Y2Pd14B5 (I41/amd): theory against experiment

Volume
- calculated, r²SCAN: 13.77 Å³/atom
- lab: 14.13 Å³/atom (diffraction)